Simulation summary

Mg7PbSe6Te2 (Amm2), uniaxial strain ∥ [001]: -2.4% by HSE06@PBE -> theoretical bandgap 2.39 eV
FeAs2 (Pnnm) by PBEsol -> theoretical bandgap 0.25 eV [measured: band gap = 0.2 eV (marcasite, single crystal, electrical resistivity)]
In2Si2O7 (C2/m) by HSE06@PBE -> theoretical bandgap 4.44 eV
Sb7GaP4As4 (Pmm2) by HSE06 -> theoretical bandgap 0.00 eV
HfSiO4 (C2) by PBE (remark: doubtful) -> theoretical bandgap 4.73 eV [measured: HfSiO4 (amorphous): band gap = 6.0 eV]
In4BAsSb4 (R-3m) by LDA -> theoretical bandgap 0.00 eV
LaRe3Si2 (P6/mmm), under biaxial strain of +3% in the (0001) plane, other dimensions fixed by rSCAN -> theoretical bandgap 0.00 eV
PbAl2HfO6 (Imm2), -1% biaxial strain in the (010) plane by SCAN -> theoretical bandgap 3.42 eV
CaZnPt2F12 (P-1) by PBEsol -> theoretical bandgap 2.31 eV
Ru3Pd2Ge2Si3 (Cmmm), at 1.5 GPa by WC -> theoretical bandgap 0.00 eV
Zr2VC (P63/mmc) by PBE -> theoretical bandgap 0.00 eV
Ti3CN2 (P-3m1), +1.6% biaxial strain in the (0001) plane by r2SCAN -> theoretical bandgap 0.00 eV
TaNbSe8 (P422) by PBEsol -> theoretical bandgap 0.00 eV
MgZn5S6 (Cm), uniaxial strain ∥ [001]: +3% by PBE -> theoretical bandgap 2.10 eV
Cd8S7Se (P3m1), +3% uniaxial strain along [1-100] by GLLB-SC -> theoretical bandgap 1.78 eV
6H-SiC, initially P63mc, polymorph 2 by rVV10 -> theoretical bandgap 2.21 eV [measured: band gap = 3.0 eV (6H, 300 K)]
LiNbO2 (P63/mmc), uniaxial strain ∥ [0001]: -2.4% by PBEsol -> theoretical bandgap 1.62 eV
Ca4GeN4 (P21/c), +3% biaxial strain in the (010) plane by r²SCAN+D3(BJ)-ATM -> theoretical bandgap 1.74 eV
ScInGa2O6 (P-3m1) by PBEsol -> theoretical bandgap 2.10 eV
Cs2ZnF4 (I4/mmm), P = 2 GPa by HSE06@PBE -> theoretical bandgap 7.24 eV
Hf2TiSiO8 (I-4m2) by PBE -> theoretical bandgap 3.76 eV
Ni3Cu3Sn2 (Pm), +3% biaxial strain in the (001) plane by PBEsol -> theoretical bandgap 0.00 eV
InGa3N4 (Cm), under biaxial strain of +1% in the (100) plane, other dimensions fixed by PBE -> theoretical bandgap 0.78 eV [measured: InGa3N4 (alloy, P63mc): band gap = 2.55 eV (film, 105 nm, 295 K, optical transmission)]
In2GaP3 (Cm), (001) biaxial strain, ε = -1.5% by PBE0@PBE -> theoretical bandgap 2.38 eV